First-principles data

According to AM05, Al2 Ta1 [#65] has a volume of 16 Å³/atom.
According to PET-MAD-S 1.6 (machine-learned potential), rhombohedral barium titanium oxide (-0.8% biaxial strain in the (0001) plane) has a volume of 13 Å³/atom. Measurements on unstrained BaTiO3 (R3m) find a volume of 12.83 Å³/atom (diffraction).
At the EAM (force field) level, Ag2 Al1 Co1 [#225] shows a volume of 16 Å³/atom.
At the PET-MAD-S 1.6+D3(BJ) (machine-learned potential) level, N2 Sc1 Y1 [#12] shows a volume of 13 Å³/atom.
At the DFT (LDA) level, CsCl-type nickel monoaluminide (+1.6% biaxial strain in the (111) plane) shows a volume of 12 Å³/atom. In experiments on unstrained NiAl (Pm-3m), the volume is 11.96 Å³/atom (diffraction).
According to DFT (PBE), SrCeO3 [P3m1] (-1.5% biaxial strain in the (0001) plane) has a volume of 15 Å³/atom.
At the MACE-MPA-0 (machine-learned potential) level, Ir1 Pt1 [#65] shows a volume of 15 Å³/atom.
According to GFN1-xTB (tight binding), alpha-titanium [#194] (+0.5% biaxial strain in the (0001) plane) has a volume of 18 Å³/atom. Experimentally, unstrained Ti (P63/mmc) has a volume of 17.64 Å³/atom (diffraction).
At the PET-OMAD-S+D3(BJ) (machine-learned potential) level, Mo1 Se3 Te1 W1 [#156] shows a volume of 20 Å³/atom.
According to PBE+D3(BJ), hcp Zn [P63/mmc] (+2% uniaxial strain along [0001]) has a volume of 15 Å³/atom. Measurements on unstrained Zn (P63/mmc) find a volume of 15.21 Å³/atom (diffraction).
According to DFT (PBEsol), wurtzite magnesium telluride (-3% biaxial strain in the (0001) plane) has a volume of 32 Å³/atom. As measured, unstrained MgTe (P63mc) has a volume of 33.00 Å³/atom (diffraction).
At the DFT (LDA) level, MgSbF5 [P21/c] (+1.6% biaxial strain in the (010) plane) shows a volume of 13 Å³/atom.
According to DFT (PBEsol), LaZnSn [Ima2] (+1.6% uniaxial strain along [010]) has a volume of 25 Å³/atom.
At the DFT (LDA) level, Mg2Pb [Fm-3m] shows a volume of 26 Å³/atom. In the lab, it shows a volume of 26.38 Å³/atom (293 K, diffraction).
At the SevenNet-0 (machine-learned potential) level, Ba1 O6 Sn1 Zr2 [#123] shows a volume of 15 Å³/atom.
According to Stillinger-Weber (force field), Hg2 S3 Zn1 [#156] has a volume of 23 Å³/atom.
According to SevenNet-0 (machine-learned potential), Cu1 Mg1 Zn1 [#74] (+3% uniaxial strain along [100]) has a volume of 15 Å³/atom.
According to PET-MAD-S 1.6 (machine-learned potential), Al1 N3 Sc2 [#164] has a volume of 10 Å³/atom.
At the DFT (PBEsol) level, O6 Pb2 Sn1 Ti1 [#123] (at 12 GPa) shows a volume of 12 Å³/atom.
At the r²SCAN+D3(BJ) level, cadmium tin arsenide [#166] shows a volume of 22 Å³/atom.
At the DFT (r2SCAN) level, KSrNbSbO6 [F-43m] shows a volume of 14 Å³/atom.
According to DFT (PBE), YVFe11 [Imm2] has a volume of 13 Å³/atom.
At the PBEsol+D3 level, wurtzite zinc(II) sulfide (+0.75% biaxial strain in the (10-10) plane) shows a volume of 19 Å³/atom. In experiments on unstrained ZnS (P63mc), the volume is 19.81 Å³/atom (diffraction).
According to MACE-MPA-0 (machine-learned potential), PbSi2N4 [I-42d] has a volume of 12 Å³/atom.
According to PBE+D3(BJ), Al4 S3 Se3 [#10] (-0.75% uniaxial strain along [100]) has a volume of 20 Å³/atom.
At the DFT (PBEsol) level, Al2 Cu1 Ru1 [#123] shows a volume of 13 Å³/atom.
At the MACE-MPA-0 (machine-learned potential) level, monoclinic gallium sesquisulfide shows a volume of 23 Å³/atom. Measurements on it find a volume of 21.34 Å³/atom (294 K, diffraction).
According to DFT (PBEsol), Ge1 La1 Ru3 Si1 [#188] has a volume of 17 Å³/atom.
According to PET-OMat-S+D3(BJ) (machine-learned potential), beta-zirconium nitride chloride (-4.5% biaxial strain in the (0001) plane) has a volume of 16 Å³/atom. In the lab, unstrained ZrNCl (R-3m) shows a volume of 17.29 Å³/atom (diffraction).
At the DFT (r2SCAN) level, tantalum monocarbide [#156] (at 8 GPa) shows a volume of 13 Å³/atom. Experiment gives TaC (Fm-3m) at ambient pressure a volume of 11.04 Å³/atom (diffraction).
According to PET-OMat-S (machine-learned potential), Ce1 Ni1 Sn1 [#62] (started as Pna21) has a volume of 21 Å³/atom. As measured, it has a volume of 21.77 Å³/atom (diffraction).
According to GFN1-xTB (tight binding), As2 Ga5 P2 Sb1 [#44] has a volume of 24 Å³/atom.